cubic barium titanium oxide in Pm3̄m was studied in r²SCAN+rVV10, where its C33 equals 327 GPa, its C44 equals 135 GPa and its C66 equals 135 GPa. Experimentally, it has a C44 of 108 GPa (cubic, single crystal, paraelectric phase).
Within B3LYP, B1 rubidium bromide (on the r2SCAN+rVV10 structure) is found to have a calculated lowest direct bandgap of 5.83 eV. Experimentally, RbBr (Fm-3m) has a band gap of 7.2 eV (rock salt, mostly low-temperature values).
UB2 in P6/mmm was studied in optB88-vdW, where its volume per atom equals 11.2 Å^3/atom. As measured, UB2 (P6/mmm) has a volume of 11.28 Å³/atom (diffraction).
vaesite (nickel disulphide) was studied in r2SCAN meta-GGA, where its atomisation energy per atom equals 3.93 eV/atom.
Ta5Ge3 in I4/mcm was studied in PET-OMATPES (a learned potential that was trained on r²SCAN), at its own relaxed structure and not DFT's, where its ΔE_f equals -0.41 eV/atom.
antifluorite dimagnesium stannide was studied in DFT (PBE), where its C33 equals 71.9 GPa, its C44 equals 31.4 GPa and its C66 equals 31.4 GPa. Experiment gives Mg2Sn (Fm-3m) a C44 of 36.6 GPa (sound velocities).
Within revPBE, rutile germanium oxide in P4₂/mnm is found to have a ΔE_f of -1.40 eV/atom. Experimentally, it has a formation enthalpy of -580.2 kJ/mol (crII, 298.15 K).
yttrium hexaboride in Pm3̄m was studied in DFT (PBE), where its unit-cell parameter a equals 4.098 Å. In experiments on it, a = 4.103 Å (polycrystal).
Within DFT (PBE), cubic Laves phase LaAl2 in Fd-3m is found to have a ΔE_f of -0.49 eV/atom. In experiments on it, the formation enthalpy is -36.1 kcal/mol (298 K).
Within r²SCAN+D3, CeRhIn₅ in P4/mmm (remark: in its own antiferromagnetic order) is found to have a net spin moment of 0.00 μB per atom.
Rb3Ti3O(PO4)3(P2O7) in Pca21 was studied in LAK, where its ΔE_f equals -2.79 eV/atom.
Within DFT-LDA, strontium dioxide in I4/mmm is found to have a unit-cell parameter a of 3.475 Å and a unit-cell parameter c of 6.463 Å. Experiment gives it a = 3.567, c = 6.616 Å (tetragonal CaC2 type).